First-principles data

Formula, Space group, System, measured, Functional, Remark, Highest Γ-point phonon frequency [cm-1]
InAu2Ca, P4/mmm, -, -, HSE06, without LO-TO splitting, 197
wurtzite CdTe, P63mc, sheared by +1.5% between the [11-20] and [1-100] axes, unstrained CdTe (F-43m): highest zone-centre phonon = 141 cm⁻¹ (Raman scattering), HSE06, without LO-TO splitting, 142
HfV3P2, I4mm, "+1.5% biaxial strain in the (110) plane, other dimensions held", -, PET-OMAD-S (machine-learned potential), without LO-TO splitting, 393
Ga2In5P5As2, R3m, under biaxial strain of +1.5% in the (0001) plane, -, PET-MAD-S 1.6 (machine-learned potential), without LO-TO splitting, 356
RuKF6, R-3, -, -, HSE06, without LO-TO splitting, 679
Mg3ZnS4, R-3m, on the lattice of Mg3ZnSe4, -, PBEsol, without LO-TO splitting, 327
L12 Pt3Ag, Pm-3m, +0.8% uniaxial strain along [001], -, rVV10, without LO-TO splitting, 188
Sn2PbSiO8, Imm2, -, -, r2SCAN, without LO-TO splitting, 799
ZnLuNi, P-62m, -, -, SevenNet-l3i5 (machine-learned potential), without LO-TO splitting, 202
Cu4S3O, I-42m, -, -, r2SCAN, without LO-TO splitting, 394
Li2GeTe3, Imm2, -, -, r2SCAN, without LO-TO splitting, 333
ZnS, P3m1, under biaxial strain of +2% in the (11-20) plane, unstrained ZnS (F-43m): highest zone-centre phonon = 277 cm⁻¹ (Raman scattering at room temperature), r2SCAN, without LO-TO splitting, 331
Cd2Zn3S5, R3m, -, -, PBEsol, without LO-TO splitting, 338
Ni6SiSb, P4/mmm, -, -, PBEsol, without LO-TO splitting, 325
AgPd2V, P4/mmm, -, -, r2SCAN, without LO-TO splitting, 276
CdAs2, I4122, uniaxial [001] strain of +0.8%, -, PBEsol, without LO-TO splitting, 251